Calculated properties

PBE run on half-Heusler MnCuSb (remark: not the ground state) finished: average DOS within approximately ±0.2 eV of the Fermi level = 0.446 states/eV per atom, mean Fermi velocity ⟨vF⟩ = 5.589 10⁵ m/s, near-EF spin polarization = -23.74 %, maximum spin magnetic moment on a single atom = 4.317 μB [experimental value: ordered moment 3.8 μB (single crystal, for Mn, single-crystal neutron diffraction at low temperature)]